First-principles data

Formula; Symmetry; Case; Theory; Remark; Volume [Å³ per atom]; experiment
SnZnS2; #123; -; GGA-PBEsol; -; 18.3; -
Cd5MgS2Se4; #156; -; PET-OMat-S (machine-learned potential); -; 28.1; -
FeB-type YNi; -; (100) plane strained biaxially by +1.5%; SevenNet-0 (machine-learned potential); -; 20.4; unstrained YNi (Pnma): volume 20.34 Å³/atom (diffraction)
Pb2SSe; #166; -; GGA-PBE; -; 28.5; -
CsCl-type iron monoaluminide; -; -; r2SCAN meta-GGA; -; 11.6; volume 12.32 Å³/atom (diffraction)
InGaPAs; #160; (0001) plane strained biaxially by +2.4%; r2SCAN meta-GGA; -; 25.2; -
Sc2YAl3N6; #12; -; GGA-PBE; -; 11.0; -
Pb3SnTi2O9; #8; uniaxial [010] strain of -0.5%; r2SCAN+SOC; doubtful: the cell isn't fully relaxed; 13.1; -
W3Ru; P2/m; -; GGA-PBEsol; -; 15.3; -
PbWS2Se2; #10; uniaxial [001] strain of -1.6%; rev-vdW-DF2; -; 22.9; -
CdZnTe2; #156; -; GGA-PBEsol; -; 31.0; -
HfZrTi2N4; Pmmm; -2.4% biaxial strain in the (100) plane; GGA-PBEsol; -; 10.2; -
hexagonal WSi2; P6222; -; SevenNet-0 (machine-learned potential); -; 13.7; WSi2 (I4/mmm): volume 13.48 Å³/atom (diffraction)
HfZrS2Se2; #8; uniaxial [001] strain of +1.5%; PET-MAD-S 1.6+D3(BJ) (machine-learned potential); -; 24.1; -
NiMn; #123; -; r2SCAN meta-GGA; -; 12.0; volume 11.89 Å³/atom (diffraction)
wurtzite ZnSe; P63mc; -; MACE-MPA-0 (machine-learned potential); -; 23.8; volume 22.39 Å³/atom (diffraction)
copper; -; under an applied pressure of 6 GPa; ADP (force field); -; 11.3; Cu (Fm-3m) at ambient pressure: volume 11.79 Å³/atom (293 K, diffraction)
h-TiAl2; -; (001) plane strained biaxially by -3.6%; r2SCAN meta-GGA; -; 15.0; unstrained TiAl2 (Cmmm): volume 16.09 Å³/atom (diffraction)
TaNbN2; #51; uniaxial [010] strain of +1%; RPBE; -; 11.1; -
B2 PtMn; -; -; GGA-PBEsol; not the ground state; 14.6; PtMn (P4/mmm): volume 13.79 Å³/atom (diffraction)
K5AgSe3; #189; -; PET-OMat-S (machine-learned potential); -; 37.8; -
BaSrMg4Sb4; #164; -; PET-MAD-S 1.6 (machine-learned potential); -; 31.4; -
AgNi2Al; #156; -; EAM (force field); -; 14.2; -
ScPb2NbO6; Pmm2; +0.5% uniaxial strain along [010]; GGA-PBEsol; -; 13.7; -